DFT results

Task: estimate the HSE06 result for a gallium atom occupying a platinum lattice site (GaPt) in cesium tetrachloroplatinate (Cs2PtCl4) (space group P4/mmm) (1-in-4 replacement).
Answer: calculated widest DOS gap near the Fermi level EF 1.622 eV, calculated electronic gap between occupied and empty levels 1.273 eV, total magnetization of the cell 1 μ_B and largest atomic spin magnetic moment 0.325 μ_B

Task: estimate the HISS result for K2CuNbS4 (space group Fddd).
Answer: calculated widest DOS gap near the Fermi level EF 3.385 eV and calculated electronic gap between occupied and empty levels 3.385 eV

Task: estimate the HISS result for a nitrogen atom occupying an oxygen lattice site (NO) in Na2CdTiO4 (space group I-4) (1-in-16 replacement).
Answer: calculated widest DOS gap near the Fermi level EF 3.402 eV, calculated electronic gap between occupied and empty levels 3.402 eV, total magnetization of the cell 1 μ_B and largest atomic spin magnetic moment 0.700 μ_B

Task: estimate the HSE06 result for Al3NP2 (space group Imm2).
Answer: calculated widest DOS gap near the Fermi level EF 1.017 eV and calculated electronic gap between occupied and empty levels 1.017 eV

Q: What does RS-DDH give for Na2YAgI6 (space group R3)?
A: The calculated widest DOS gap near the Fermi level EF is 5.000 eV and the calculated electronic gap between occupied and empty levels is 5.000 eV.

Task: estimate the r²SCAN+D3(BJ) result for an iodine atom occupying a tellurium lattice site (ITe) (site 1 of 3) in Sr6SeTe5 (space group C2/m) (1-in-15 replacement).
Answer: calculated widest DOS gap near the Fermi level EF 2.180 eV and calculated electronic gap between occupied and empty levels 0.000 eV

Q: What does r²SCANh give for cesium hydride (CsH) (space group P-6m2)?
A: The calculated widest DOS gap near the Fermi level EF is 3.693 eV and the calculated electronic gap between occupied and empty levels is 3.693 eV.
As measured, CsH (Fm-3m) has a band gap of 4.4 eV (at zero pressure).

Q: What does HSE06 give for NaGeP (space group P63mc)?
A: The calculated widest DOS gap near the Fermi level EF is 1.130 eV and the calculated electronic gap between occupied and empty levels is 1.130 eV.

Task: estimate the DD-r²SCANH+SOC result for PtN2 (space group Pa-3).
Answer: calculated widest DOS gap near the Fermi level EF 1.962 eV and calculated electronic gap between occupied and empty levels 1.962 eV

Q: What does HISS give for Mg substituting for Fe in Cs4Fe2O5 (space group C2/c) (1 in 8) (remark: not the ground state; doubtful)?
A: The calculated widest DOS gap near the Fermi level EF is 2.164 eV.

Q: What does MS-PBEl give for Bi substituting for Mg (site 1 of 3) in wadsleyite (Mg2SiO4) (space group Imma) (1 in 8)?
A: The calculated widest DOS gap near the Fermi level EF is 1.994 eV and the calculated electronic gap between occupied and empty levels is 0.820 eV.
When undoped Mg2SiO4 (forsterite, Pnma) is measured, the band gap is 7.8 eV.

Q: What does PBEsol give for Se substituting for As (site 1 of 3) in GaAl6As7 (space group R3) (1 in 28)?
A: The calculated widest DOS gap near the Fermi level EF is 1.349 eV and the calculated electronic gap between occupied and empty levels is 0.000 eV.

Q: What does PBEsol give for a neutral missing carbon atom (VC) in monoclinic barium carbonate (40 atoms/cell)?
A: The calculated widest DOS gap near the Fermi level EF is 2.820 eV and the calculated electronic gap between occupied and empty levels is 2.820 eV.

Q: What does HSE06+D3(BJ) give for a neutral missing iodine atom (VI) (site 3 of 3) in Ca2PbI6 (space group R-3m) (36 atoms/cell)?
A: The calculated widest DOS gap near the Fermi level EF is 1.774 eV, the calculated electronic gap between occupied and empty levels is 0.665 eV, the total magnetization of the cell is 1 μ_B and the largest atomic spin magnetic moment is 0.104 μ_B.

Q: What does HSE06 give for a sulfur atom occupying a tellurium lattice site (STe) (next to 2 Cd and 2 Hg) in Cd5Hg3Te8 (space group P-4) (6.25% S substitution)?
A: The calculated widest DOS gap near the Fermi level EF is 0.850 eV and the calculated electronic gap between occupied and empty levels is 0.850 eV.

Q: What does r²SCAN0 give for a neutral S vacancy in CsBiSTe (space group R3m) (28-atom cell) (remark: doubtful)?
A: The calculated widest DOS gap near the Fermi level EF is 1.805 eV.

Task: estimate the r²SCAN+rVV10 result for Rb2NiBr5 (space group I4mm).
Answer: calculated widest DOS gap near the Fermi level EF 0.549 eV and calculated electronic gap between occupied and empty levels 0.549 eV

Task: estimate the EV93 result for a copper atom occupying a niobium lattice site (CuNb) in strontium aluminum niobate (Sr2AlNbO6) (space group Fm-3m) (1-in-4 replacement).
Answer: calculated widest DOS gap near the Fermi level EF 2.859 eV and calculated electronic gap between occupied and empty levels 0.000 eV

Task: estimate the HSE12s result for Ge3SSeTe (space group P1).
Answer: calculated widest DOS gap near the Fermi level EF 0.514 eV and calculated electronic gap between occupied and empty levels 0.514 eV

Task: estimate the DD-RSH-CAM result for Cd2Zn3S3Se2 (space group Cm).
Answer: calculated widest DOS gap near the Fermi level EF 1.971 eV and calculated electronic gap between occupied and empty levels 1.971 eV

Task: estimate the HSE06 result for a carbon atom occupying a nitrogen lattice site (CN) in Ca4N2ClI (space group R-3m) (1-in-8 replacement).
Answer: calculated widest DOS gap near the Fermi level EF 1.698 eV, calculated electronic gap between occupied and empty levels 0.000 eV and total magnetization of the cell 1 μ_B

Task: estimate the r²SCAN result for a neutral Sc vacancy (site 1 of 2) in Sc3PdAg3O8 (space group C2/m) (30-atom cell).
Answer: calculated widest DOS gap near the Fermi level EF 0.331 eV and calculated electronic gap between occupied and empty levels 0.000 eV

Task: estimate the DD-RSH-CAM result for AgNCO (space group Cmcm).
Answer: calculated widest DOS gap near the Fermi level EF 4.751 eV and calculated electronic gap between occupied and empty levels 4.751 eV
Measurements on it find an optical gap of 4.0 eV (optical).

Q: What does LDA give for a tantalum atom occupying a molybdenum lattice site (TaMo) (next to 3 S and 3 Se) in WMo2S3Se3 (space group P3m1) (1-in-8 replacement) (remark: doubtful)?
A: The calculated widest DOS gap near the Fermi level EF is 0.203 eV.

Q: What does HSE06 give for MgC2 (space group P42/mnm)?
A: The calculated widest DOS gap near the Fermi level EF is 3.779 eV and the calculated electronic gap between occupied and empty levels is 3.779 eV.

Task: estimate the N12-SX result for LaAuS2 (space group R-3m).
Answer: calculated widest DOS gap near the Fermi level EF 3.377 eV and calculated electronic gap between occupied and empty levels 3.377 eV

Q: What does HSE06+D3(BJ) give for an antimony atom occupying a zinc lattice site (SbZn) (next to 2 Br and 2 Cl) in Zn2Cl3Br (space group Pmm2) (1-in-8 replacement)?
A: The calculated widest DOS gap near the Fermi level EF is 2.014 eV, the calculated electronic gap between occupied and empty levels is 2.014 eV, the total magnetization of the cell is 1 μ_B and the largest atomic spin magnetic moment is 0.416 μ_B.

Q: What does HSE06 give for a neutral In vacancy (site 4 of 7) in In7AlPAs7 (space group Pmm2) (32-atom cell)?
A: The calculated widest DOS gap near the Fermi level EF is 0.269 eV and the calculated electronic gap between occupied and empty levels is 0.000 eV.

Q: What does DD-RSH-CAM give for a neutral missing potassium atom (VK) in KC2N2I (space group C2/m) (24 atoms/cell) (remark: doubtful: a hybrid seldom loses a moment, so this one has probably kept a false state from its start)?
A: The calculated widest DOS gap near the Fermi level EF is 6.921 eV, the calculated electronic gap between occupied and empty levels is 0.000 eV, the total magnetization of the cell is 0.000 μ_B and the largest atomic spin magnetic moment is 0.141 μ_B.

Task: estimate the HSE06 result for Ca2VN3 (space group Cmc21).
Answer: calculated widest DOS gap near the Fermi level EF 2.984 eV and calculated electronic gap between occupied and empty levels 2.984 eV

Task: estimate the HSE06 result for Al2Ge2O7 (space group P21/m).
Answer: calculated widest DOS gap near the Fermi level EF 4.997 eV and calculated electronic gap between occupied and empty levels 4.997 eV

Q: What does HSE06 give for a neutral missing barium atom (VBa) in Ba2SrB2O6 (space group C2/m) (33 atoms/cell)?
A: The calculated widest DOS gap near the Fermi level EF is 4.999 eV, the calculated electronic gap between occupied and empty levels is 0.043 eV, the total magnetization of the cell is 2 μ_B and the largest atomic spin magnetic moment is 0.271 μ_B.